Calculated properties

Task: estimate the HSE12s result for ordered AlP0.5As0.5 (P-4m2) (under 4 GPa).
Answer: calculated bandgap 1.80 eV

Q: What does r2SCAN give for KNaMg2Sn4O10F2 (C2/m)?
A: The calculated bandgap is 2.53 eV.

Task: estimate the HSE06 result for the cesium thorium gold telluride Cs2ThAu2Te4 (C2/m).
Answer: calculated bandgap 1.37 eV

Task: estimate the rSCAN result for intermetallic NbCu2 (P6/mmm) (under 12 GPa).
Answer: calculated bandgap 0.00 eV

Q: What does TASK give for CeOHI (R-3m)?
A: The calculated bandgap is 0.81 eV.

Task: estimate the DD-RSH-CAM result for KCaBiI6 (P312) (-0.8% biaxial strain in the (0001) plane).
Answer: calculated bandgap 4.53 eV

Task: estimate the HSE06 result for InGeSb (Cm) (cell parameters taken from InGeBi).
Answer: calculated bandgap 0.00 eV

Q: What does HISS give for the vanadium molybdenum silicide V2MoSi2 (P4/mbm)?
A: The calculated bandgap is 0.00 eV.

Q: What does r2SCAN+SOC give for ordered Ta1.25Nb0.75Pt (I4mm)?
A: The calculated bandgap is 0.00 eV.

Q: What does HSE06 give for intermetallic Mo2RuNi (Pmmm)?
A: The calculated bandgap is 0.00 eV.

Q: What does HSE06 give for V4CN3 (P2/m) (on the lattice of Nb4CN3)?
A: The calculated bandgap is 0.00 eV.

Q: What does HSEsol give for intermetallic Sc3RuAg2 (P4/mmm) (uniaxial [001] strain of +1%)?
A: The calculated bandgap is 0.00 eV.

Task: estimate the MS2 result for InSn (P-6m2).
Answer: calculated bandgap 0.00 eV
Measurements on InSn (phase not stated) find a band gap of 0 eV (a metal, no gap).

Task: estimate the PBEsol result for the francium cobalt fluoride FrCoF6 (R-3).
Answer: calculated bandgap 0.00 eV

Q: What does r2SCAN0 give for Ca6SiGeO2 (Imm2)?
A: The calculated bandgap is 1.28 eV.
Experiment gives Ca6SiGeO2 (alloy, Pnma) a band gap of 0.84 eV (diffuse reflectance).

Task: estimate the r2SCAN result for the yttrium palladium germanide Y2Pd2Ge (Immm) (cell parameters taken from La2Pd2Ge).
Answer: calculated bandgap 0.00 eV

Task: estimate the AM05+U result for intermetallic YLaAl4 (F-43m) (cell parameters taken from YScAl4).
Answer: calculated bandgap 0.00 eV

Q: What does LDA give for 1T-ZrTe2 (P-3m1) ([1-100] axis strained by +4.5%, remaining dimensions unchanged)?
A: The calculated bandgap is 0.00 eV.

Q: What does DD-RSH-CAM give for the magnesium lanthanum oxide MgLa2O4 (Imma)?
A: The calculated bandgap is 5.69 eV.

Q: What does rVV10 give for HfS2Cl2 (P-1)?
A: The calculated bandgap is 1.68 eV.

Task: estimate the LAK result for Na5CuO2Te (P4/mmm).
Answer: calculated bandgap 2.00 eV

Q: What does rVV10 give for Sb2Se2Te (R-3m) (uniaxial [11-20] strain of -1%) (remark: doubtful: the gap is so narrow that the bands may be crossed or inverted)?
A: The calculated bandgap is 0.13 eV.

Q: What does MS2 give for intermetallic W2Cu3Zn (P4/mmm) (cell parameters taken from W2Ir3Zn)?
A: The calculated bandgap is 0.00 eV.

Task: estimate the DD-r2SCANH result for Mg2LiCuV2O8 (Amm2).
Answer: calculated bandgap 3.38 eV

Q: What does PBEsol+U give for Cs2NaLiMn2Te4 (C222) (remark: not the ground state)?
A: The calculated bandgap is 1.65 eV.

Q: What does HSE12s give for intermetallic Rb2KAu3Bi2 (R-3m)?
A: The calculated bandgap is 1.45 eV.

Q: What does r2SCAN give for intermetallic CaAg2In (P4/mmm)?
A: The calculated bandgap is 0.00 eV.

Q: What does r2SCAN give for the strontium bismuth oxide SrBi2O6 (P-31m) (under 12 GPa)?
A: The calculated bandgap is 1.96 eV.
As measured, SrBi2O6 (PbSb2O6 type, P-31m) at ambient pressure has a band gap of 1.93 eV.

Task: estimate the optB88-vdW result for the barium palladium aluminum silicide BaPdAlSi2 (I4mm).
Answer: calculated bandgap 0.00 eV

Task: estimate the GLLB-SC result for BaS3 (Aea2).
Answer: calculated bandgap 2.52 eV
In experiments on BaS3 (P-421m), the band gap is 2.51 eV (nanostructure, diffuse reflectance).

Task: estimate the HSE12 result for SrCaAuAg (Amm2).
Answer: calculated bandgap 0.00 eV

Q: What does HSE06 give for the calcium lanthanum niobium oxide Ca2LaNbO6 (R3)?
A: The calculated bandgap is 5.33 eV.